{"compound": "MgZn2Be2Te5", "space_group": "I-4m2", "method": "DFT-r2SCAN", "ΔHf [eV atom⁻¹]": -0.59}
{"compound": "CrVO4-type InPO4", "method": "HSE06 with spin-orbit coupling where it matters, over all directions", "electron effective mass m* [m_0]": 0.40}
{"compound": "LiGaSe2 (lithium gallium selenide)", "space_group": "P2/m", "method": "G₀W₀@r²SCAN (with r²SCAN's spin-orbit coupling added)", "calculated minimum direct band gap (G0W0+SOC) [eV]": 2.81, "calculated G0W0+SOC direct–fundamental gap difference [eV]": 0.00}
{"compound": "Sc3W2Si4 (scandium tungsten silicide)", "space_group": "Pnma", "method": "DFT-r2SCAN", "net magnetic moment μ [Bohr magnetons per atom]": 0.00}
{"compound": "PtTi5O12 (platinum titanium oxide)", "space_group": "P21212", "method": "DFT-r2SCAN", "modulus of rigidity [GPa]": 96, "tensile modulus [GPa]": 254}
{"compound": "CsSi (cesium silicide)", "space_group": "I41/acd", "method": "r²SCAN+rVV10", "B0 [GPa]": 18}
{"compound": "NaAgSnTe2", "space_group": "Pnma", "system": "(111) surface", "method": "r²SCAN+rVV10", "remark": "perhaps lowered by a distortion", "E_surf [J m⁻²]": 0.42}
{"compound": "SrY2Si3O10", "space_group": "P-1", "method": "DFT-r2SCAN", "cell volume per atom [A^3/atom]": 12.9, "experiment": "volume 12.83 Å³/atom (diffraction)"}
{"compound": "LiScRh4Ga2 intermetallic", "space_group": "R-3m", "system": "(10-11) facet", "method": "DFT-r2SCAN", "E_surf [J m⁻²]": 1.92}
{"compound": "Pb4CuV3O12 (lead copper vanadium oxide)", "space_group": "P-3", "system": "(02-21) facet", "method": "DFT-r2SCAN", "VBM depth below vacuum [eV]": 4.62}
{"compound": "Fe3Co14Ni6B6 (iron cobalt nickel boride)", "space_group": "R-3m", "system": "(0001) facet", "method": "DFT-r2SCAN", "remark": "on (0001), O next to Co, H to Co and Fe", "DFT-r2SCAN reaction barrier for H2O dissociation from the adsorbed molecular precursor [eV]": 0.70, "ETS for H2O dissociation in r2SCAN [eV]": -0.01}
{"compound": "TaTe2 (tantalum telluride)", "space_group": "C2/m", "method": "r²SCAN+D4", "cell volume per atom [A^3/atom]": 27.1}
{"compound": "RbScAl4CTeSe5", "space_group": "Cm", "system": "(10-1) facet", "method": "DFT-r2SCAN", "E_surf [J m⁻²]": 0.60}
{"compound": "SrIr2P2 (strontium iridium phosphide)", "space_group": "P3221", "method": "r²SCAN+rVV10", "cell volume per atom [A^3/atom]": 18.4}
{"compound": "V7Te10 (vanadium telluride)", "space_group": "C2/m", "system": "(401) facet", "method": "r²SCAN+rVV10", "E_surf [J m⁻²]": 0.83}
{"compound": "SrCaCuO2I2", "space_group": "I4mm", "method": "r²SCAN+U+rVV10", "max. atomic moment [Bohr magnetons]": 0.58, "μ_0M_s [T]": 0.00, "energy advantage of parallel spin alignment over the best alternative arrangement [meV per magnetic atom]": -165}